DFT results

According to r2SCAN+D3(BJ), monoclinic Hf2 S1 Se5 Ti1 (space group Cm) has an a of 13.77 Å, a b lattice parameter of 3.669 Å, a c-axis length of 8.815 Å, a density of 6.471 g/cm3, an average nearest-neighbor distance of 2.569 Å and an angle between the a and c axes of the conventional cell of 106.5 degrees. At the DFT (r2SCAN) level, trigonal Ga4 N1 P2 Sb1 (space group P3m1) (-2% uniaxial strain along [1-100]) shows an a of 3.757 Å, a c-axis length of 12.71 Å, a density of 5.026 g/cm3, an average nearest-neighbor distance of 2.229 Å, a shortest N nearest-neighbour distance of 1.947 Å and a first-shell N bond distance (max.) of 1.947 Å. According to DFT (r2SCAN), tetragonal In1 Y2 Zn1 (space group P4/mmm) (-2.4% uniaxial strain along [001]) has an a of 3.666 Å, a c-axis length of 7.239 Å, a density of 6.111 g/cm3, an average nearest-neighbor distance of 3.128 Å, a shortest Y nearest-neighbour distance of 3.093 Å and a first-shell Y bond distance (max.) of 3.862 Å. According to DFT (r2SCAN), monoclinic C3 Si3 Sn2 (space group Pm) has an a of 5.023 Å, a b lattice parameter of 3.141 Å, a c-axis length of 7.678 Å, a density of 4.919 g/cm3, an average nearest-neighbor distance of 1.963 Å and an angle between the a and c axes of the conventional cell of 94.46 degrees. At the r2SCAN+D3(BJ) level, trigonal Hf1 Mo1 S3 Te1 (space group P3m1) (at 4 GPa) shows an a of 3.309 Å, a c-axis length of 12.47 Å, a density of 6.999 g/cm3, an average nearest-neighbor distance of 2.515 Å, a shortest S nearest-neighbour distance of 2.429 Å and a first-shell S bond distance (max.) of 2.452 Å. According to DFT (r2SCAN), HfCuSn (space group P63mc) (+1% uniaxial strain along [1-100]) has an a of 4.476 Å, a c-axis length of 6.415 Å, a density of 10.84 g/cm3, an average nearest-neighbor distance of 2.681 Å, a shortest Sn nearest-neighbour distance of 2.610 Å and a first-shell Sn bond distance (max.) of 3.068 Å. In the lab, unstrained HfCuSn (P63mc) shows a = 4.437, c = 6.387 Å (polycrystal, powder X-ray diffraction). According to DFT (r2SCAN), trigonal Mo2 V1 (space group P-3m1) has an a of 4.356 Å, a c-axis length of 2.701 Å, a density of 9.087 g/cm3 and an average nearest-neighbor distance of 2.668 Å. At the DFT (r2SCAN) level, trigonal C5 Cr1 Si3 Ti1 (space group P3m1) (+0.5% biaxial strain in the (0001) plane) shows an a of 3.154 Å, a c-axis length of 12.98 Å, a density of 3.626 g/cm3, an average nearest-neighbor distance of 1.913 Å, a shortest Ti nearest-neighbour distance of 1.989 Å and a first-shell Ti bond distance (max.) of 2.092 Å. At the DFT (r2SCAN) level, LaSe2 (space group Immm) shows an a of 4.359 Å, a b lattice parameter of 5.879 Å, a c-axis length of 13.96 Å, a density of 5.510 g/cm3, an average nearest-neighbor distance of 2.758 Å and a shortest La nearest-neighbour distance of 2.946 Å. According to DFT (r2SCAN), hexagonal Ni3 Si2 Zn1 (space group P6/mmm) has an a of 4.919 Å, a c-axis length of 3.682 Å, a density of 6.407 g/cm3 and an average nearest-neighbor distance of 2.347 Å. At the hybrid DFT (HSE06) level, monoclinic ordered Cd0.25Zn0.75Se0.75Te0.25 (space group Cm) (+3% uniaxial strain along [001]) shows an a of 15.59 Å, a b lattice parameter of 4.119 Å, a c-axis length of 7.467 Å, a density of 5.307 g/cm3, an average nearest-neighbor distance of 2.540 Å and a shortest Te nearest-neighbour distance of 2.620 Å. According to DFT (r2SCAN), rhombohedral Al1 In1 O6 Sn1 Sr1 (space group R3) has an a of 5.312 Å, a c-axis length of 17.71 Å, a density of 5.111 g/cm3, an average nearest-neighbor distance of 2.035 Å, a shortest In nearest-neighbour distance of 2.101 Å and a first-shell In bond distance (max.) of 2.270 Å. At the DFT (r2SCAN) level, hexagonal As1 Ge1 La2 Ni2 (space group P-6m2) shows an a of 4.149 Å, a c-axis length of 8.418 Å, a density of 7.182 g/cm3 and an average nearest-neighbor distance of 2.659 Å. At the DFT (r2SCAN) level, rhombohedral Ca1 In2 O6 Ti1 (space group R3) (at 3 GPa) shows an a of 5.424 Å, a c-axis length of 14.40 Å, a density of 5.617 g/cm3, an average nearest-neighbor distance of 2.030 Å, a shortest O nearest-neighbour distance of 1.932 Å and a first-shell O bond distance (max.) of 2.220 Å. At the DFT (r2SCAN) level, alpha-VIr (+2.4% uniaxial strain along [010]) shows an a of 5.683 Å, a b lattice parameter of 6.889 Å, a c-axis length of 2.797 Å, a density of 14.75 g/cm3, an average nearest-neighbor distance of 2.490 Å and a shortest Ir nearest-neighbour distance of 2.651 Å. As measured, VIr (Cmmm) has a = 5.791, b = 6.756, c = 2.796 Å (diffraction, on the paper's own axes). According to DFT (r2SCAN), tetragonal Ag1 Al3 As2 Te2 (space group P-4m2) has an a of 4.139 Å, a c-axis length of 12.40 Å, a density of 4.641 g/cm3 and an average nearest-neighbor distance of 2.555 Å. At the DFT (PBEsol) level, monoclinic Bi1 Ca3 In6 Sb2 (space group C2/m) shows an a of 11.89 Å, a b lattice parameter of 6.532 Å, a c-axis length of 8.150 Å, a density of 6.654 g/cm3, an average nearest-neighbor distance of 3.183 Å and an angle between the a and c axes of the conventional cell of 95.72 degrees. At the hybrid DFT (HSE06) level, rhombohedral Li1 O6 Sc2 Ta1 (space group R3) (+1.5% biaxial strain in the (0001) plane) shows an a of 5.355 Å, a c-axis length of 14.28 Å, a density of 5.250 g/cm3, an average nearest-neighbor distance of 2.011 Å, a shortest Ta nearest-neighbour distance of 1.930 Å and a first-shell Ta bond distance (max.) of 2.067 Å. At the r2SCAN+rVV10 level, hexagonal vanadium(IV) telluride (VTe2) (space group P-6m2) shows an a of 3.604 Å, a c-axis length of 21.64 Å, a density of 6.264 g/cm3, an average nearest-neighbor distance of 2.708 Å, a shortest V nearest-neighbour distance of 2.708 Å and a first-shell V bond distance (max.) of 2.709 Å. At the DFT (r2SCAN) level, hexagonal Br3 Rb1 V1 (space group P6_3/mmc) (remark: not the ground state) shows an a of 7.454 Å, a c-axis length of 6.452 Å, a density of 4.024 g/cm3, an average nearest-neighbor distance of 2.860 Å and a mean bond length at the Br site for 2-fold coordination of 2.643 Å. Experimentally, it has a = 7.408, c = 6.28 Å (diffraction). At the DFT (r2SCAN) level, hexagonal Ag1 Pd1 (space group P-6m2) shows an a of 2.817 Å, a c-axis length of 4.653 Å, a density of 11.13 g/cm3 and an average nearest-neighbor distance of 2.817 Å. At the DFT (r2SCAN) level, BaAu2Ga2 (space group I4/mmm) (+1.5% uniaxial strain along [001]) shows an a of 4.554 Å, a c-axis length of 11.24 Å, a density of 9.555 g/cm3, an average nearest-neighbor distance of 2.814 Å, a shortest Ga nearest-neighbour distance of 2.631 Å and a first-shell Ga bond distance (max.) of 2.631 Å. According to r2SCAN+D3(BJ), Hf4TiS6Se4 (space group P3m1) has an a of 3.641 Å, a c-axis length of 29.87 Å, a density of 6.149 g/cm3, an average nearest-neighbor distance of 2.551 Å, a shortest Se nearest-neighbour distance of 2.597 Å and a first-shell Se bond distance (max.) of 2.656 Å. According to DFT (r2SCAN), tetragonal ordered PbS0.2Se0.4Te0.4 (space group I4mm) has an a of 4.450 Å, a c-axis length of 31.90 Å, a density of 7.787 g/cm3 and an average nearest-neighbor distance of 2.973 Å.